First-principles data

Within DFT-r2SCAN, Pb3BaS4 in Cmmm, No. 65 is found to have a longest Pb bond length in the first coordination shell of 3.047 Å.
Within r2SCAN+D4, BaCaS2O8 in R-3 is found to have a low-frequency dielectric constant of 7.5.
Within CHGNet 0.3.0 (machine-learned potential), Si7C in P-4m2, No. 115 (-0.5% biaxial strain in the (001) plane) (remark: doubtful: it relaxed to a cell whose proportions differ from the given one's by over 8%) is found to have a cell volume per atom of 16.7 A^3/atom.
Within PET-OMAD-S (machine-learned potential), SrZn2P2 in P-3m1 (remark: without LO-TO splitting) is found to have a highest phonon wavenumber at q = 0 (without LO–TO splitting) of 311 1/cm. As measured, SrZn2P2 (P-3m1) has a highest zone-centre phonon of 313 cm⁻¹ (film, Raman).
Within DFT-PBEsol, Ag3K2CsC6 in C2/m, No. 12 (remark: doubtful: it relaxed to a cell whose proportions differ from the given one's by over 8%) is found to have an enthalpy of formation of 0.44 eV per atom.
ZnCdMgTe3 in R3m, No. 160 was studied in HSEsol, where its lowest Γ-point phonon frequency excluding acoustic modes (imaginary reported as negative) equals 30.21 1/cm.
GaIn5Sb5As in P3m1, No. 156 was studied in revM06, where its computed band-gap energy equals 1.36 eV.
In4AlPSb4 in R3m was studied in rMS-RPBEl, where its mean density of states in a window of roughly ±0.2 eV centred on E_F equals 0.037 states/eV per atom.
TaBiSrBaO6 in R3, No. 146 was studied in SevenNet-0 (machine-learned potential), where its S-wave velocity of the polycrystalline material equals 2.397 km s⁻¹ and its Debye temperature (elastic) equals 318.8 K.
Ca2Cs2AsSb in P4mm, No. 99 was studied in PET-OMAD-S (machine-learned potential), where its enthalpy of formation equals -0.86 eV per atom.
chalcopyrite ZnSiSb2 was studied in DFT-r2SCAN, where its density equals 5.094 g cm⁻³, its mean nearest-neighbour distance equals 2.605 Å, its unit-cell parameter a equals 6.064 Å, its lattice parameter c equals 11.95 Å and its average distance between Sb and its 4 nearest neighbours equals 2.613 Å.
Within RPA@r2SCAN, Sn2Pt2Rh in P-3m1, No. 164 is found to have an enthalpy of formation of -0.37 eV per atom.
InBiS3 in Pnma was studied in DFT-r2SCAN, where its density equals 5.686 g cm⁻³, its mean nearest-neighbour distance equals 2.607 Å, its unit-cell parameter a equals 9.433 Å, its cell length b equals 3.927 Å, its lattice parameter c equals 13.25 Å and its average distance between Bi and its 3 nearest neighbours equals 2.661 Å. Experimentally, InBiS3 (Pnma) has a = 9.927, b = 3.889, c = 13.222 Å (film, 500 nm, X-ray diffraction, on the paper's own axes).
Within DFT-PBEsol, MgCd2HgTe4 in P3m1 is found to have a cell volume per atom of 34.1 A^3/atom.
Within r2SCAN+SOC, SnAu2Cu3 in C2/m, No. 12 is found to have a mean density of states in a window of roughly ±0.2 eV centred on E_F of 0.290 states/eV per atom.
Within HISS, chalcopyrite SnMgAs2 is found to have a computed minimum direct band gap of 1.686 eV.
Within DFT-HSE06, SnHgAg2S2Se2 in Fmm2, No. 42 is found to have a computed minimum direct band gap of 0.658 eV and a direction-averaged hole mass m_h (harmonic mean) of 0.243 m₀.
anticotunnite Li2O (+2.4% biaxial strain in the (001) plane, other dimensions held) was studied in vdW-DF3-opt1, where its strain energy equals 5.197 meV atom⁻¹ and its mean in-plane normal stress in the tension-positive convention equals 4.415 GPa.
Within MACE-MPA-0 (machine-learned potential), CsBrF2 in R-3m, No. 166 (-0.75% biaxial strain in the (0001) plane) is found to have a cell volume per atom of 24.8 A^3/atom.
GaAgTeS in I212121, No. 24 was studied in PET-OMAD-S+D3(BJ) (machine-learned potential), where its enthalpy of formation equals -0.32 eV per atom.
ordered Sn0.25Si0.75 in P-3m1, No. 164 was studied in SCAN0 (remark: doubtful), where its computed minimum direct band gap equals 1.436 eV.
Within r2SCAN+D3(BJ)-ATM, SrZrO3 in C2/m is found to have a cell volume per atom of 15.2 A^3/atom. Experiment gives SrZrO3 (Pnma) a volume of 13.79 Å³/atom (diffraction).
Cs2SnCl5I in I4mm was studied in DFT-r2SCAN, where its computed minimum direct band gap equals 2.059 eV.
Within DFT-r2SCAN, PdTa4 in I4/mmm, No. 139 is found to have a lowest Γ-point phonon frequency excluding acoustic modes (imaginary reported as negative) of 87.42 1/cm.